formula & space group & system & theory & remark & result & experiment \\
\hline
MnAu8Cu2 & C2/m & (001) surface, 12.1 Å film & HSE06 & doubtful: it includes the strain energy of another functional's geometry & specific surface energy 1.04 J m⁻² & - \\
MgZnGe$_3$O$_8$ & Cm & - & HSE06 & doubtful: it includes the strain energy of another functional's geometry & ΔE$_f$ -1.85 eV atom⁻¹ & - \\
Zn$_2$In$_3$ & - & film with its surfaces parallel to the (100) planes, thickness of about 11 Å, with substitution of the outermost In by Al & LDA & - & workfunction 4.44 eV & - \\
YCo9Si2 & I41/amd & - & PBEsol & - & ΔE$_f$ -0.35 eV atom⁻¹ & - \\
KCu$_2$TaSe$_4$ & Pm & neutral Cu$_{\mathrm{Ta}}$, pure-element reservoirs, 32-atom supercell & r2SCAN+SOC & doubtful: it includes the strain energy of another functional's geometry & E$_{form}$ 4.64 eV & - \\
MnAu3Cu4 & Pmma & Zn substituting for Mn, 1 in 4 & r2SCAN & - & mean density of states in a window of roughly ±0.4 eV centred on E$_F$ 0.318 states/eV per atom; spin polarisation near the Fermi level -10.76 %; total spin moment per cell 12.9 Bohr magnetons; maximum site-projected spin moment 4.219 Bohr magnetons & - \\
Y$_2$S$_2$Se & Immm & (010) facet, 10.7 Å thick & HSEsol & - & ionization potential (IP) 6.36 eV & - \\
AuGaSe2 & Pna21 & (010) surface, 8.5 Å film & HSE06 & - & average nearest-neighbor distance 2.407 angstrom; z$_{max}$ − z$_{min}$ of the slab's atomic positions 8.102 angstrom; minimum atomic pair distance r$_{min}$ 2.375 angstrom & - \\
wurtzite HgTe & P6$_3$mc & - & r2SCAN & - & cell parameter a 4.644 angstrom; lattice parameter c 7.629 angstrom; volumetric mass density 7.648 g/cm^3; average nearest-neighbor distance 2.848 angstrom; average distance between Hg and its 4 nearest neighbours 2.850 angstrom & HgTe (F-43m): density 8.17 g/cm³ \\
AgTe$_3$I & Pmna & Sb$_{\mathrm{Te}}$ (3-fold site), 1/24 substitution & HSE06 & - & calculated largest eigenvalue gap in the neighborhood of the Fermi level 1.319 eV; calculated gap between the highest occupied and lowest unoccupied levels 0.000 eV & - \\
Ti$_2$Mo$_2$Ru & I4/mmm & (110) facet, 8.7 Å thick & rMS-RPBEl & - & mean density of states in a window of roughly ±0.2 eV centred on E$_F$ 0.723 states/eV per atom & - \\
wolframite-type ScTaO$_4$ & - & (110) facet, 3.7 Å thick & HSE03 & doubtful: it includes the strain energy of another functional's geometry & specific surface energy 1.13 J m⁻² & - \\
FePO$_4$ & P$\bar{1}$ & neutral Vac$_{\mathrm{O}}$ (site 3 of 4), calculated in a cell of 36 atoms & PBEsol+DMFT & - & long-time d-shell moment in the paramagnet (maximum over sites) 4.754 Bohr magnetons; largest equal-time local magnetic moment of any d shell 4.777 Bohr magnetons & - \\
Co2AuCu3Sn6 & P312 & Fe substituting for Co (next to 2 Cu and 6 Sn), 1 in 6 & PBEsol & - & cell parameter a 7.044 angstrom; lattice parameter c 5.112 angstrom; average of the 8 shortest interatomic distances from the doping site 2.574 angstrom; volume change per atom 0.255 % & - \\
zinc-blende InAs & F-43m & Nb substituting for In, 25% Nb & SCAN & - & total spin moment per cell 1.938 Bohr magnetons; maximum site-projected spin moment 1.574 Bohr magnetons & - \\
Ba$_2$CaS$_3$ & Immm & - & r2SCAN & doubtful & m$_e$* 0.44 m₀ & - \\
trigonal LiNbO$_3$ & - & Hf$_{\mathrm{Li}}$, 1/8 substitution & r2SCAN & - & calculated largest eigenvalue gap in the neighborhood of the Fermi level 3.292 eV; calculated gap between the highest occupied and lowest unoccupied levels 0.000 eV & undoped LiNbO3 (R3c): optical gap 3.72 eV (single crystal, nominally pure, congruent composition (Li-deficient), optical transmission edge) \\
Mn$_3$Co$_2$ & C2/c & - & PBEsol & - & mean density of states in a window of roughly ±0.2 eV centred on E$_F$ 1.351 states/eV per atom; Voigt–Reuss–Hill shear modulus 167.5 GPa; VRH Young's modulus 425.6 GPa; Poisson's ratio (Hill) 0.271; longitudinal wave speed c$_L$ in a polycrystal 7.561 km/s; polycrystalline shear wave velocity 4.240 km/s & - \\
MgCd$_2$Zn$_3$Te$_6$ & Cm & neutral Vac$_{\mathrm{Cd}}$ (site 1 of 2), calculated in a cell of 36 atoms & PBEsol+D3(BJ) & doubtful & total spin moment per cell 0.408 Bohr magnetons; maximum site-projected spin moment 0.054 Bohr magnetons & - \\
InAlP2 & Pm & Pb substituting for In (site 3 of 3), 1 in 6 & HSE12 & - & calculated largest eigenvalue gap in the neighborhood of the Fermi level 0.694 eV; calculated gap between the highest occupied and lowest unoccupied levels 0.000 eV & Al0.5In0.5P (alloy, F-43m): smallest direct gap 2.69 eV (film, 5 K) \\
Mg3Rh3Bi & R-3m & neutral Bi-on-Mg antisite, 28-atom cell & PBEsol & - & mean density of states in a window of roughly ±0.4 eV centred on E$_F$ 0.495 states/eV per atom & - \\
Ti$_3$Ni$_3$GeSi$_2$ & P$\bar{6}$2m & (10$\bar{1}$0) facet, 5.3 Å thick & HSEsol & - & calculated E$_g$ 0.00 eV & - \\
MgC$_2$ & P4$_2$/mnm & (100) facet, 11.8 Å thick & r2SCAN+rVV10 & - & E$_{vac}$ − E$_{CBM}$ 4.14 eV & - \\
RaBe$_2$P$_2$ & I4/mmm & (100) facet, 5.6 Å thick & HISS & - & ionization potential (IP) 4.24 eV & - \\